α-CdSO₄ by rev-vdW-DF2 → cell volume per atom 12.3 Å3/atom [measured: volume = 12.12 Å³/atom (diffraction)]
cubic NiSi₂ (Fm3̄m) by r²SCAN → cell volume per atom 13.0 Å3/atom [measured: volume = 13.17 Å³/atom (diffraction)]
rutile (TiO₂) by r2SCAN+rVV10 → cell volume per atom 10.3 Å3/atom [measured: volume = 10.41 Å³/atom (diffraction)]
La3BiTe2 (Cmmm) by r2SCAN+rVV10 → cell volume per atom 34.6 Å3/atom
monoclinic Zr₆C₃O₂ (C2/m) by r²SCAN → cell volume per atom 13.8 Å3/atom
HgZn2Se3 (Cc) by r²SCAN → cell volume per atom 24.8 Å3/atom
hexagonal AlInV₄C₂ (P6̄m2) by r²SCAN → cell volume per atom 12.6 Å3/atom
hexagonal AlPd₂Ca (P6₃/mmc) by r²SCAN → cell volume per atom 19.5 Å3/atom
monoclinic Ga₂CuAgTe₂Se₂ (C2) by r2SCAN+rVV10 → cell volume per atom 25.6 Å3/atom
cubic PdMgTe (F4̄3m) by r²SCAN → cell volume per atom 21.4 Å3/atom
orthorhombic Zn₂PtCa (Cmcm) by r²SCAN → cell volume per atom 18.9 Å3/atom
orthorhombic VNa₃OS₃ (Pnma) by r2SCAN+rVV10 → cell volume per atom 20.6 Å3/atom [measured: volume = 21.05 Å³/atom (diffraction)]